- CaO24Sr7Ti8 (Pm-3m), +0.5% biaxial strain in the (111) plane: GGA-PBE electron effective mass 0.58 m_0
- B2GaN3 (R32): DFT-LDA electron effective mass 0.79 m_0
- O4Sn3Zn (I4mm), +1% uniaxial strain along [001]: PBE+D3(BJ) electron effective mass 0.35 m_0
- NaNbO3 (Pm-3m): mBJ (remark: doubtful) electron effective mass 0.52 m_0
- ilmenite NaSbO3 (R-3), +0.5% biaxial strain in the (0001) plane: DFT-LDA electron effective mass 0.37 m_0
- Cd2O8SSe (Pm), +2% biaxial strain in the (001) plane: GGA-PBE electron effective mass 0.39 m_0
- Ba3Hf2O12SrZr2 (I4mm): GGA-PBEsol electron effective mass 0.50 m_0
- As2Ca2OSr2 (Cmm2), -2% biaxial strain in the (100) plane: GGA-PBEsol electron effective mass 0.25 m_0
- InO3Sc (Cm): GGA-PBEsol electron effective mass 0.38 m_0
- Cl2KNa (P-3m1), +0.75% biaxial strain in the (0001) plane: GGA-PBEsol electron effective mass 0.42 m_0
- Mg5S4Se (R3m): GGA-PBE electron effective mass 0.24 m_0
- Pb2ZrSnO6 (I4/m), at 8 GPa: GGA-PBEsol electron effective mass 0.30 m_0
- alpha-Ga2O3 (R-3c), -1.2% uniaxial strain along [11-20]: GGA-PBEsol electron effective mass 0.23 m_0; vs lab value: Ga2O3 (alpha (corundum, rhombohedral), R-3c): electron mass = 0.297 m_e (film, in the basal plane, infrared ellipsometry)
- Br3Cl3Cs3KRb2 (Cmm2), +3.6% biaxial strain in the (010) plane: r²SCAN electron effective mass 0.36 m_0
- MgLu2O4 (I4/mmm), on the lattice of MgLa2O4: r²SCAN electron effective mass 0.32 m_0
- Al4AsP3 (I-42m), -1% biaxial strain in the (001) plane: rSCAN electron effective mass 0.31 m_0